First-principles data

| Formula | Space group | Case | Theory | Remark | Top optical phonon [cm⁻¹] | measured |
|---|---|---|---|---|---|---|
| TiBaO2S | Pmm2, orthorhombic | - | PBE | without LO-TO splitting | 760 | - |
| ideal beta-cristobalite SiO2 | - | - | PBEsol | without LO-TO splitting | 1184 | SiO2 (rutile (stishovite), P42/mnm): highest zone-centre phonon = 967 cm⁻¹ (Raman scattering) |
| YSc2N3 | P-3m1 | - | PW91 | without LO-TO splitting | 600 | - |
| BiLi3 | Fm-3m, cubic | in the Li3Zn lattice | PBEsol | without LO-TO splitting | 381 | - |
| fluorite TiO2 | - | - | r²SCAN | without LO-TO splitting | 592 | TiO2 (rutile, P42/mnm): highest zone-centre phonon = 826 cm⁻¹ (B2g, highest Raman-active mode) |
| ZnCuMgO3 | P3m1, trigonal | - | MACE-MPA-0 (machine-learned potential) | without LO-TO splitting | 510 | - |
| ordered In0.5Sc0.5N | P-4m2, tetragonal | in the InGaN2 lattice | PBE | without LO-TO splitting | 658 | - |
| W6Nb | Fmmm, orthorhombic | - | GFN1-xTB (tight binding) | without LO-TO splitting | 281 | - |
| TaAl2KO6 | P4mm, tetragonal | - | MACE-MPA-0 (machine-learned potential) | without LO-TO splitting | 808 | - |
| SnGaCu6 | Pmm2, orthorhombic | - | PET-OMAD-S (machine-learned potential) | without LO-TO splitting | 232 | - |
| A15 Nb3Sb | - | - | PBE | without LO-TO splitting | 232 | highest zone-centre phonon = 264.6 cm⁻¹ (single crystal, 33 K, Raman scattering) |
| GeSb7 | R3m, rhombohedral | - | PBE | without LO-TO splitting | 159 | - |
| InSbSe3 | R3m, rhombohedral | in the BiSbSe3 lattice | LDA | without LO-TO splitting | 197 | - |
| AlTiSm2O6 | P4/mmm, tetragonal | - | SevenNet-l3i5 (machine-learned potential) | without LO-TO splitting | 700 | - |
| FeSi-type CoSi | - | (001) in-plane biaxial strain of -0.5% | PBEsol | without LO-TO splitting | 447 | unstrained CoSi (P213): highest zone-centre phonon = 420 cm⁻¹ (single crystal, infrared reflectivity) |
| ordered GaTe0.25Se0.25S0.5 | - | free-standing 2D crystal | SevenNet-l3i5 (machine-learned potential) | without LO-TO splitting | 293 | - |
| cubic perovskite TiSrO3 | - | uniaxial [001] strain of +2% | rigid-ion Morse (force field) | without LO-TO splitting | 692 | unstrained TiSrO3 (cubic perovskite, Pm-3m): highest zone-centre phonon = 544 cm⁻¹ (single crystal, 300 K, infrared ellipsometry) |
| RuB2 | Pmmn, orthorhombic | uniaxial [100] strain of -2.4% | PET-MAD-S 1.6 (machine-learned potential) | without LO-TO splitting | 827 | - |
| Cu2Ni | Fm-3m, cubic | - | PBEsol | without LO-TO splitting | 270 | - |
| GaScAlN3 | I4mm, tetragonal | - | PET-OMAD-S (machine-learned potential) | without LO-TO splitting | 702 | - |
| Ga3P2Sb | P3m1, trigonal | - | PET-OMat-S (machine-learned potential) | without LO-TO splitting | 344 | Ga3P2Sb (alloy, F-43m): highest zone-centre phonon = 335 cm⁻¹ (film, Raman scattering) |
| HfMoN2 | P-6m2 | - | r²SCAN | without LO-TO splitting | 599 | - |
| MoW2N3 | Amm2, orthorhombic | - | BLYP | without LO-TO splitting | 530 | - |
| ferroelectric NbLiO3 | R3c, rhombohedral | - | PET-OMAD-S (machine-learned potential) | without LO-TO splitting | 864 | NbLiO3 (R-3): highest zone-centre phonon = 738 cm⁻¹ (powder, Raman scattering) |